DFT results

compound, space group, system, method, remark, result, lab value
carborundum, Pnnm, -, HSE06, -, calculated band gap 1.64 eV, "SiC (α, P63mc): band gap = 3.0 eV (300 K)"
C₁₀H₈N₆, P2₁/c, -, rVV10, -, mean electron effective mass 3.24 electron masses, -
GeI4, I-42m, at 6 GPa, r2SCAN+D3(BJ), doubtful, hole mass (harmonic mean over directions) 0.415 m_e, -
Sb₄Se₃, R3̄m, -, PET-OMAD-S+D3(BJ) (machine-learned potential), -, bulk modulus 49 GPa, -
TiIr₅, F4̄3m, in the TiCo₅ lattice, SevenNet-l3i5 (machine-learned potential), -, elastic constant C11 -137.1 GPa; elastic constant C12 -243.4 GPa; elastic constant C44 34.70 GPa, -
CdLa₅S₈, I4̄, -, LDA, doubtful: it includes the strain energy of another functional's geometry, formation energy -2.06 eV per atom, -
InAlSbAs, Pmm2, -, LDA, without LO-TO splitting, highest zone-center phonon frequency 333 cm⁻¹, -
NiTi₂S₄, C2/m, pressure: 2 GPa, GFN1-xTB (tight binding), doubtful: it relaxed to a cell whose proportions differ from the given one's by over 8%, density of states within about 0.2 eV of the Fermi level 2.407 states/eV per atom, -
Ti2Cu3, I4/mmm, -1% biaxial strain in the (001) plane, HISS, "doubtful: the cells may be in different spin or electronic states, so their differences needn't come from the stated change", density of states within about 0.2 eV of the Fermi level 0.359 states/eV per atom; spin polarisation near the Fermi level -12.45 %; largest spin moment on one atom 0.706 μB, -
Ba₂LaRuO₆, R3̄, "under uniaxial strain of +3% in the [0001] direction, other dimensions fixed", MGGAC, -, largest spin moment on one atom 2.250 μB, "unstrained Ba2LaRuO6 (P-1): ordered moment = 1.96 μB (powder, for Ru, neutron diffraction)"
SrY₂S₃, P3̄m1, "initially P3̄m1, polymorph 1", PBEsol, -, density of states within about 0.4 eV of the Fermi level 0.341 states/eV per atom, -
WMo₂NbSe₈, P3m1, -, HSE06+D3(BJ), -, formation energy -0.77 eV per atom, -
In₄BiS₃, I4/mmm, pressure: 1.5 GPa, LDA, -, density of states within about 0.2 eV of the Fermi level 0.366 states/eV per atom, -
Fe₂Ni₃Cu, P4/mmm, -, EAM (force field), -, shear modulus (Hill average) 60.11 GPa; Young's modulus (Hill average) 157.7 GPa; elastic constant C11 258.2 GPa; elastic constant C12 41.18 GPa; elastic constant C13 120.3 GPa; elastic constant C33 173.2 GPa, -
C₆HI₂N₃O₆, C2, -, rVV10, -, formation energy -0.08 eV per atom, -
AgSc₂AsSe₂, I4̄m2, -, r2SCAN, -, formation energy -1.13 eV per atom, -
Cu2CoI4, Fmm2, +0.75% biaxial strain in the (001) plane, PBEsol, -, "largest spin moment on one atom 2.099 μB; median energy of the optical transitions 1.688 eV; energy relative to the unstrained cell 0.277 meV/atom; mean in-plane stress, positive in tension 0.228 GPa", -
Hg2GeSiP4, I-4, -, HSE06, -, calculated smallest direct gap 1.495 eV, -
Pb2Hf7O16, R-3, +5.4% shear strain between [1-100] and [0001], HSE06, -, calculated band gap 4.44 eV, -
Nb₆MnMg, Pm3̄, "under uniaxial strain of -2.4% in the [111] direction, other dimensions fixed", OFR2, -, "density of states within about 0.2 eV of the Fermi level 0.709 states/eV per atom; energy relative to the unstrained cell 7.157 meV/atom; uniaxial stress, positive in tension -5.547 GPa", -
double perovskite Sc₂MnNiO₆, -, -, HSE06, doubtful: it includes the strain energy of another functional's geometry, formation energy -2.69 eV per atom, -
Pt₃PdCo₄, P4mm, -, PET-OMat-S (machine-learned potential), without LO-TO splitting, highest zone-center phonon frequency 248 cm⁻¹, -
LiSe8, Cm, -, r2SCAN, "doubtful: the average over energy may be far from the value at the Fermi level itself, and can even change the other way", density of states within about 0.2 eV of the Fermi level 0.255 states/eV per atom, -
WCu₃, Immm, -, PET-OMat-S (machine-learned potential), -, bulk modulus 190 GPa, -